DFT results

Q: What does DFT-PBEsol give for the (0001) alpha-quartz silicon(IV) oxide surface [P3_221, no. 154] (9.2 Å thin film)?
A: The electron affinity is 4.85 eV.
In the lab, SiO2 (amorphous) shows an electron affinity of 0.9 eV (298 K).

Q: What does PBE+rVV10L give for a (010) film of ScIn2AlN4 (about 8 Å thick (on the ordered crystal's own axes))?
A: The electron affinity is 3.73 eV.

Q: What does DFT-HSE06 give for the (100) tetragonal strontium titanium trioxide surface [I4/mcm, no. 140] (5.6 Å thin film)?
A: The electron affinity is 1.77 eV.
In the lab, SrTiO3 (perovskite, Pm-3m) shows an electron affinity of 4.1 eV (single crystal).

Task: estimate the HSE06@PBE result for the (010) ordered Ga0.5Al0.5P0.75As0.25 surface [Cm, no. 8] (9.8 Å thin film).
Answer: electron affinity 3.70 eV

Task: estimate the DFT (LDA) result for the (100) beta-gallium sesquioxide surface (6.0 Å thin film).
Answer: electron affinity 5.24 eV
Measurements on the (100) surface of Ga2O3 (C2/m) find an electron affinity of 4 eV (single crystal, (100) face, photoemission spectroscopy).

Q: What does DFT (LDA) give for the (110) CsKO surface [F-43m, no. 216] (7.0 Å thin film)?
A: The electron affinity is 1.64 eV.

Task: estimate the HSE06@PBE result for the (001) α-caesium perrhenate surface [I4_1/amd, no. 141] (11.0 Å thin film).
Answer: electron affinity 2.67 eV

Task: estimate the DFT-PBE result for a two-dimensional (2D) nanosheet of ordered GeS0.5Se0.5 [Pmc2_1, no. 26] (3L) (remark: doubtful).
Answer: electron affinity 3.46 eV

Q: What does DFT-PBEsol give for the (001) zinc tin trioxide surface [C2/m, no. 12] (11.8 Å thin film)?
A: The electron affinity is 6.19 eV.

Task: estimate the DFT-HSE06 result for a sheet of In2SeS (remark: doubtful).
Answer: electron affinity 3.88 eV

Q: What does DFT-r2SCAN give for a two-dimensional (2D) nanosheet of BiIr2NbS8 (remark: doubtful)?
A: The electron affinity is 5.67 eV.

Q: What does rev-vdW-DF2 give for a two-dimensional (2D) nanosheet of Sn3PtSe8 [C2/m, no. 12] (number of layers: 1)?
A: The electron affinity is 5.10 eV.